Calculated properties

DFT (PBEsol) run on Cd₂Hg₃S₅TeZn [P1, no. 1] finished: volume = 25.5 Å³ per atom
DFT (r2SCAN) run on Y2PtNiC [P4/mmm], neutral Ni vacancy, 30-atom cell finished: density of states within about 0.4 eV of the Fermi level = 0.508 states/eV per atom
r2SCAN+D3(BJ) run on HfS₈Zr₃ [P2/m, no. 10], nanosheet, N = 2 layers finished: ionization energy = 6.75 eV
HISS run on Sc4SbTe3 [I4/mmm], (100) surface, 5.8 Å film finished: work function = 3.54 eV
hybrid DFT (HSE06) run on Al₇As₂P₄Sb [P1, no. 1] finished: calculated band gap = 2.03 eV
hybrid DFT (HSE06) run on ilmenite-type MgGeO3 [R-3] finished: calculated widest gap near the Fermi level = 5.925 eV, calculated gap between filled and empty levels = 5.925 eV; vs measured: MgGeO3 (Pbca): optical gap 5.68 eV (polycrystal, 295 K, diffuse reflectance)
hybrid DFT (HSE06) run on Zr2Rh2In [P4/mbm], neutral In interstitial, 30-atom cell, from the pure elements (remark: doubtful: it includes the strain energy of another functional's geometry) finished: formation energy = 2.24 eV
DFT (LDA) run on MoSSe₂TeW [P3m1, no. 156], Sb at the Se position (site 2 of 4), 1/12 substitution (remark: doubtful) finished: net spin moment of the cell = 0.000 μB, largest spin moment on one atom = 0.000 μB
hybrid DFT (HSE06) run on GeIn₂Te(110) surface [I4̄2d, no. 122], slab thickness = 9.0 Å finished: electron affinity = 3.63 eV
DFT (PBEsol) run on CdCl₆Sn [R3̄, no. 148] finished: lowest optical phonon at the zone centre (negative if imaginary) = 62.25 cm⁻¹, mean electronic relative permittivity = 4.175, long-wavelength refractive index (mean over directions) = 2.043
hybrid DFT (HSE06) run on AsBa₂Ge₂Se₇Sr₂ [P1, no. 1], pair in the middle configuration finished: shortest distance between the two As atoms = 4.313 Å
MS-B86bl run on Cu₂MgSc(101̄0) surface [P6₃/mmc, no. 194], slab thickness = 7.6 Å (remark: doubtful: it includes the strain energy of another functional's geometry) finished: surface energy = 1.60 J/m²
DFT (r2SCAN) run on BeCl₃Tl [C2/m, no. 12] finished: formation energy = -1.51 eV per atom
hybrid DFT (HSE06) run on AuIn₃Sr₂ [Cm, no. 8], neutral vacancy on the Au sublattice, 24 atoms/cell finished: density of states within about 0.4 eV of the Fermi level = 0.390 states/eV per atom
r2SCAN-L run on Ge₄IrPt(110) surface [I4₁/amd, no. 141], slab thickness = 8.4 Å (remark: doubtful: it includes the strain energy of another functional's geometry) finished: surface energy = 0.85 J/m²
r2SCAN+rVV10 run on MnNiSn(112̄0) surface [P6₃/mmc, no. 194], slab thickness = 8.6 Å finished: density of states within about 0.2 eV of the Fermi level = 0.505 states/eV per atom, spin polarisation near the Fermi level = -25.06 %, largest spin moment on one atom = 4.127 μB
DFT (PBEsol) run on Ag₂In₉Sr₃ [C2/m, no. 12] finished: density of states within about 0.4 eV of the Fermi level = 0.293 states/eV per atom
PBE0 run on alpha-copper(I) gallium oxide, Pd at the Cu position, 7.69% Pd doping (remark: doubtful) finished: calculated widest gap near the Fermi level = 2.042 eV; vs measured: undoped CuGaO2 (R-3m): band gap 2.55 eV (powder, optical absorption)
r2SCAN+D3(BJ) run on indium sesquitelluride(0001) surface [R3̄c, no. 167], slab thickness = 10.0 Å finished: ionization energy = 5.72 eV
DFT (PBEsol) run on Ni₂PdS₄ [I4₁/amd, no. 141] finished: density of states within about 0.4 eV of the Fermi level = 0.554 states/eV per atom
r2SCAN+rVV10 run on Nb5S2 [I4/mmm], (110) surface, 4.7 Å film finished: surface energy = 1.84 J/m²
WC run on NiCu3Al [Cm] finished: calculated band gap = 0.00 eV
DFT (PBEsol) run on HfH2Se2 [P-1], neutral Se vacancy, 35-atom cell (remark: doubtful: it relaxed to a cell whose proportions differ from the given one's by over 8%) finished: net spin moment of the cell = 0.322 μB, largest spin moment on one atom = 0.030 μB
BEEF-vdW run on RuCo2Cu [P4/mmm], neutral Co-on-Ru antisite, 32-atom cell, from the pure elements (remark: doubtful: it includes the strain energy of another functional's geometry) finished: formation energy = -0.57 eV
DFT (PBEsol) run on holmium dodecaboride [Fm3̄m, no. 225] finished: volume = 7.9 Å³ per atom
PBEsol+DMFT run on MnFe7 [I4/mmm] finished: largest lasting moment of a d shell in the paramagnet = 2.434 μB, largest instantaneous moment of a d shell = 2.972 μB
hybrid DFT (HSE06) run on Cs2AgGaCl6 [Fm-3m], (110) surface, 10.8 Å film finished: electron affinity = 4.26 eV
mBEEF run on Ru5NiAl6 [P4/mmm], Pd substituting for Ru (site 2 of 3), 1 in 20 finished: density of states within about 0.4 eV of the Fermi level = 0.564 states/eV per atom
r2SCAN+D3(BJ) run on MoReS₄ [C2/m, no. 12] finished: mean spacing of the layers = 6.031 Å
PET-OMat-S (machine-learned potential) run on Ba₂CuPPd₆ [R3̄m, no. 166], Ag at the Cu position, 1/4 substitution finished: substitution energy = 0.55 eV
r2SCAN+D3(BJ) run on titanium trisulphide [P2₁/m, no. 11], Ir at the S position (site 2 of 3), 1/24 substitution finished: net spin moment of the cell = 1 μB, largest spin moment on one atom = 0.563 μB
DFT (PBEsol) run on YInSe3 [P21/m], (100) surface, 20.9 Å film finished: ionization energy = 5.51 eV